First-principles data

Compound & Space group & Case & Method & Remark & Result & measured \\
\hline
InGaP2 & P-4m2 & - & GW (G0W0 from r²SCAN) & - & computed maximum bandgap in the neighbourhood of the Fermi energy 1.830 eV; computed ε(lowest unoccupied) − ε(highest occupied) 1.830 eV & InGaP2 (alloy, F-43m): band gap 1.9 eV (295 K) \\
Hf2TaMoSi2 & Pmc21 & neutral Ta interstitial, 24-atom cell, from the pure elements & PET-OMAD-S (machine-learned potential) & - & formation energy E$_f$ 6.77 eV & - \\
SnZrPtSTe4Se & Cm & - & PBEsol & - & formation enthalpy -0.53 eV atom⁻¹ & - \\
Ge7Si5C2 & R3m & - & r²SCAN & - & density of states within about 0.4 eV of the Fermi energy 0.070 states/eV per atom & - \\
ZrSn$_2$O$_6$ & P$\bar{3}$1m & neutral Sn self-interstitial (Sn$_{\mathrm{i}}$), 27-atom cell, from the pure elements & LDA & doubtful: it includes the strain energy of another functional's geometry & formation energy E$_f$ 4.28 eV & - \\
NbW$_3$Al$_2$N$_6$ & R3 & C-for-N substitution (C$_{\mathrm{N}}$) (site 3 of 4), 16.7% C & PBEsol & - & density of states within about 0.4 eV of the Fermi energy 0.379 states/eV per atom & - \\
Mg$_7$BiTe$_8$ & P$\bar{4}$m2 & far pair & PET-OMat-S (machine-learned potential) & doubtful: the cell, or its vacuum, may be too small for this result & E(pair) − E(isolated defects) 0.230 eV & - \\
Sc2S3 & Fddd & Te substituting for S (site 1 of 2), 1 in 24 & HSE06 & - & computed maximum bandgap in the neighbourhood of the Fermi energy 1.616 eV; computed ε(lowest unoccupied) − ε(highest occupied) 1.616 eV & undoped Sc2S3 (Fddd): band gap 2.8 eV \\